Computed values

compound; symmetry; case; experimental value; functional; remark; formation energy [eV/atom]
Ti2PdCoSi4; Pm, monoclinic; -; -; MACE-MPA-0 (machine-learned potential); -; -0.5
Bi4Sb2Te9; -; two-dimensional (2D) nanosheet; -; DFT (PBEsol); -; -0.2
In4AlSb5; R3m, rhombohedral; -; -; PET-MAD-S 1.6 (machine-learned potential); -; -0.2
Pb5SSeTe3; I4mm, tetragonal; -; -; PET-OMAD-S (machine-learned potential); -; -0.4
Al2B2N3As; P-6m2, hexagonal; -; -; PET-OMAD-S (machine-learned potential); doubtful: it includes the strain energy of another functional's geometry; 1.3
NiAs; P63/mmc; started as wurtzite; NiAs (hexagonal, P63/mmc): formation enthalpy = -72 kJ/mol (298 K); revPBE; -; 0.1
Sc4Y2O9; R3; -; -; r2SCAN meta-GGA; doubtful: it includes the strain energy of another functional's geometry; -3.8
GaB5N3P3; P3m1, trigonal; -; -; r2SCAN meta-GGA; doubtful: it includes the strain energy of another functional's geometry; -0.3
BeZnO2; P3m1; -; -; PBE+D3(BJ); -; -1.9
TiInO3; R3c, rhombohedral; -; -; r2SCAN meta-GGA; doubtful: it includes the strain energy of another functional's geometry; -2.4
TiN; P63/mmc; -; TiN (Fm-3m): formation enthalpy = -338.1 kJ/mol (298 K); r2SCAN meta-GGA; -; -1.8
Fe3Ni3Cd2C2; P4mm, tetragonal; -; -; DFT (PBE); -; 0.1
Na2O; Fm-3m; -; formation enthalpy = -415.9 kJ/mol, or -1.437 eV/atom (298 K); DFT (PBE); -; -1.2
Ag3Zn3InSn; Pm, monoclinic; -; -; DFT (PBEsol); -; 0.0
MoSeTe; P-6m2, hexagonal; -; -; DFT (PBEsol); doubtful: it includes the strain energy of another functional's geometry; -0.5
HfMoN2; P-3m1, trigonal; -; -; r2SCAN meta-GGA; -; -1.0
In5GaP6; P31m, trigonal; -; -; DFT (PBE); -; -0.3
β-MoTe2; -; -; formation enthalpy = -84 kJ/mol, or -0.2902 eV/atom (powder, 298.15 K, quoted from O'Hare and Hope); SevenNet-l3i5 (machine-learned potential); doubtful: it includes the strain energy of another functional's geometry; -0.3
Al3PAs2; Imm2, orthorhombic; -; -; DFT (PBE); -; -0.5
AlBNAs; Cm; -; -; optB88-vdW; -; -0.4
Hg5S4Te; I-4m2, tetragonal; -; -; DFT (PBE); -; -0.1
CuPb2Sn2; Ccc2, orthorhombic; -; -; PBEsol+D3(BJ); doubtful: it includes the strain energy of another functional's geometry; 0.1
PdNi3Sn4; Pm, monoclinic; -; -; PW91; doubtful: it includes the strain energy of another functional's geometry; -0.2
AgSbS2; R3m, rhombohedral; -; AgSbS2 (phase not stated): formation enthalpy = -103 kJ/mol (298 K, EMF); r2SCAN meta-GGA; -; -0.1